Calculated properties

rhombohedral perovskite AlLaO₃ by r2SCAN+D3(BJ)-ATM => volume 11 Å³/atom; vs observed: volume = 11.05 Å³/atom (diffraction)
AsCdPSr₂ (P2₁/m) by r2SCAN => hole effective mass mh* harmonically averaged over directions 0.256 m₀
ordered Sn₀.₂₅Si₀.₇₅ (Imm2), under uniaxial strain of +1.6% in the [001] direction by r2SCAN (remark: without LO-TO splitting) => top zone-centre optical mode 465 cm^-1
Br₅Cs₄Tl (I4) by HLE16 => average electronic part of the relative permittivity 2.259, isotropically averaged refractive index n(λ → ∞) 1.503, refractive index difference ne − no -0.006
Sr5Se4Te (I4/m) by r2SCAN+D4 (remark: doubtful) => average electron effective mass 0.39 m₀
ordered BeSe₀.₄Te₀.₆ (I4̄m2) by PBEsol => ΔEf -0.5 eV/atom
AuAg2Zn (P4/mmm), on the lattice of AuCu2Zn by PBEsol => D(E) averaged from about 0.2 eV below to about 0.2 eV above EF 0.263 states/eV per atom, average vF 10.22 10⁵ m/s, free-carrier plasma energy averaged over all directions 8.533 eV, unscreened plasma energy in the basal plane 8.800 eV, free-carrier plasma energy in the c direction 7.974 eV, direction-averaged ρλ 8.203 10⁻¹⁶ Ω m²
GaRhSr (P4/nmm), under biaxial strain of -0.75% in the (001) plane by HSE06 (remark: without LO-TO splitting) => top zone-centre optical mode 238 cm^-1
NaIrTe2 (P-3m1) by HSE06 => ΔEf -0.7 eV/atom
Cu2SiSe3 (Cmc21) by r2SCAN => volume 21 Å³/atom
La₂O₃ (R3̄c) by HSE06 => theoretical min. direct gap 5.444 eV; vs observed: La2O3 (C-form, Ia-3): optical gap = 5.6 eV (film, onset of strong absorption, UV absorption edge)
In₄MgO₈Zn (F4̄3m), -2.25% [111] uniaxial strain, lateral dimensions fixed by HSE06 => theoretical min. direct gap 3.350 eV
Al₃As₄BiGa₂ (R3m) by r2SCAN => lowest optical-branch frequency at the BZ center (negative for an imaginary mode) 34.67 cm^-1, average κL at 300 K 18.90 W/(m K), lattice thermal conductivity κ⊥ (normal to c) at 300 K 24.22 W/(m K), κl,avg (300 K, no isotope scattering) 19.09 W/(m K)
CaCdO₆SrTe (Cm) by r2SCAN => lowest optical-branch frequency at the BZ center (negative for an imaginary mode) 42.16 cm^-1, average electronic part of the relative permittivity 3.826, isotropically averaged refractive index n(λ → ∞) 1.956
RuNi2AgAl4 (P4/mmm) by rev-vdW-DF2 => ΔEf -0.5 eV/atom
ordered Mg₀.₂₅Hg₀.₇₅Te (P4̄m2) by PBEsol+D3(BJ) => lowest optical-branch frequency at the BZ center (negative for an imaginary mode) 14.99 cm^-1